DFT results

W2CrMoO12 in Imm2 was studied in PET-MAD-S 1.6 (machine-learned potential), where its V/N equals 14.0 Å³/atom.
Within GGA-PBEsol, Heusler InMnNi2 (-2.4% biaxial strain in the (001) plane, other dimensions held) is found to have a magnetic moment per atom of 1.04 Bohr magnetons per atom. Measurements on unstrained InMnNi2 (Fm-3m) find a saturation moment per atom of 1.085 μB (low-temperature magnetization).
VGaRb4F12 in P-3m1, #164 (-3% uniaxial strain along [0001]) was studied in HSE06, where its calculated lowest direct bandgap equals 2.712 eV.
Within GGA-PBEsol, NiIrCo in P3m1 (+3% shear strain between [0001] and [11-20]) (remark: doubtful) is found to have a magnetic moment per atom of 0.00 Bohr magnetons per atom.
thortveitite-type magnesium pyroarsenate was studied in r²SCAN (remark: without LO-TO splitting), where its highest phonon wavenumber at q = 0 (without LO–TO splitting) equals 1008 cm^-1. Experimentally, it has a highest zone-centre phonon of 1006 cm⁻¹ (powder, highest infrared absorption maximum).
ordered Ge0.2Si0.8C in R3m, #160 (at 5 GPa) was studied in GGA-PBEsol, where its ΔV/V0 equals -2.819 %.
ordered Zr0.5Ti0.5VSi2 in Pmmm, #47 was studied in GGA-PBEsol, where its V/N equals 14.2 Å³/atom.
Within LDA+U, 3R-silver indium oxide is found to have a V/N of 14.1 Å³/atom. Experimentally, it has a volume of 14.63 Å³/atom (diffraction).